{"formula": "monoclinic ZrHfSe₂Te₂", "sg": "#10", "xc": "rev-vdW-DF2", "V/N [Å3/atom]": 28.5}
{"formula": "AlSe", "sg": "Fm-3m", "xc": "r²SCAN+SOC", "V/N [Å3/atom]": 20.2}
{"formula": "MgAl", "sg": "Pm-3m", "xc": "AM05", "V/N [Å3/atom]": 19.0}
{"formula": "tetragonal Cs₂CaH₂F₂", "sg": "#139", "xc": "r2SCAN meta-GGA", "V/N [Å3/atom]": 22.6}
{"formula": "PMCA Cu₂ZnSnS₄", "case": "-1.2% (001) biaxial strain", "xc": "HSE06 hybrid DFT", "V/N [Å3/atom]": 20.0, "experimental value": "unstrained Cu2ZnSnS4 (I-4): volume 20.02 Å³/atom (293 K, diffraction)"}
{"formula": "rhombohedral BaCa₃Ge₈", "sg": "#155", "case": "uniaxially strained by -1.5% along [0001]", "xc": "DFT-LDA", "V/N [Å3/atom]": 23.4}
{"formula": "orthorhombic Cu₃Zn₂Al", "sg": "#65", "xc": "PET-OMat-S (machine-learned potential)", "V/N [Å3/atom]": 13.0}
{"formula": "trigonal Be₂CdZnO₄", "sg": "#156", "xc": "r2SCAN meta-GGA", "V/N [Å3/atom]": 10.1}
{"formula": "CuBC4N4", "sg": "P-43m", "xc": "MS2", "V/N [Å3/atom]": 15.7}
{"formula": "tetragonal Sr₃MgAg₂", "sg": "#123", "xc": "r2SCAN meta-GGA", "V/N [Å3/atom]": 31.9}
{"formula": "orthorhombic Cs₄AgI₃", "sg": "#65", "case": "at a pressure of 8 GPa", "xc": "MACE-MPA-0 (machine-learned potential)", "V/N [Å3/atom]": 38.9}
{"formula": "orthorhombic Hf₃GeC", "sg": "#63", "xc": "r2SCAN meta-GGA", "V/N [Å3/atom]": 16.7}
{"formula": "tetragonal BaMgSi", "sg": "#129", "xc": "r2SCAN meta-GGA", "V/N [Å3/atom]": 28.3, "experimental value": "volume 27.88 Å³/atom (diffraction)"}
{"formula": "tetragonal PbCdSn₂Sb₄", "sg": "#82", "xc": "HSE06 hybrid DFT", "V/N [Å3/atom]": 37.9}
{"formula": "orthorhombic Mg₃ZnO₄", "sg": "#65", "case": "+1% (001) biaxial strain", "xc": "SCAN+rVV10", "V/N [Å3/atom]": 9.4}
{"formula": "orthorhombic Cu₃VS₂Te₂", "sg": "#35", "xc": "DFT (PBEsol)", "V/N [Å3/atom]": 21.5}